Calculated properties

MgZn₃SeSTe₂ (Pm)
functional: HLE17
computed minimum direct energy gap: 1.866 eV

LiHfIrGe (F-43m)
functional: HSE06 hybrid DFT
computed minimum direct energy gap: 2.374 eV

K₂CdBr₂Cl₂ (C2/m), -2.25% biaxial strain in the (001) plane
functional: HSE06 hybrid DFT
computed minimum direct energy gap: 4.769 eV
energy difference ΔE with respect to the unstrained lattice: 2.447 meV/atom
mean in-plane stress (negative in compression): -0.561 GPa

BiNbO₄ (bismuth niobate) (C2/c), +1% biaxial strain in the (001) plane
functional: LC-ωPBE
computed minimum direct energy gap: 9.016 eV
energy difference ΔE with respect to the unstrained lattice: 1.510 meV/atom
mean in-plane stress (negative in compression): 1.678 GPa
expt.: BiNbO4 (P-1): optical gap 3.36 eV (at an unstated temperature, by diffuse reflectance, on a polycrystal)

SiC (Imm2), +0.8% biaxial strain in the (100) plane
functional: HSE06 hybrid DFT
computed minimum direct energy gap: 2.659 eV
expt.: unstrained SiC (3C, F-43m): smallest direct gap 6.0 eV (298 K)

K₂GeBr₄ (C2/m), -1% biaxial strain in the (001) plane
functional: r2SCAN meta-GGA
computed minimum direct energy gap: 2.894 eV

AlSiCN (P3m1), at 8 GPa
functional: DD-PBE0
computed minimum direct energy gap: 5.845 eV

BaCaSn (P4/nmm)
functional: optB88-vdW
computed minimum direct energy gap: 0.199 eV

Na₂MgSnSe₄ (I-4)
functional: r²SCAN+D3(BJ)-ATM
computed minimum direct energy gap: 2.251 eV

H₄GeNCl₃ (R3), at 0.5 GPa
functional: HSE06+D3
computed minimum direct energy gap: 3.289 eV

Fe2Al3Ga (C2), -1% biaxial strain in the (001) plane
functional: MN15
computed minimum direct energy gap: 2.751 eV

AlBN₂ (P-4m2), +2% biaxial strain in the (001) plane, other dimensions held
functional: mTASK
computed minimum direct energy gap: 4.413 eV